First-principles data

Formula	Method	Calculated band gap in mBJ [eV]	experimental value
wurtzite indium(III) antimonide	mBJ	0.25	InSb (zinc blende, F-43m): band gap = 0.17 eV (300 K, FTIR transmittance)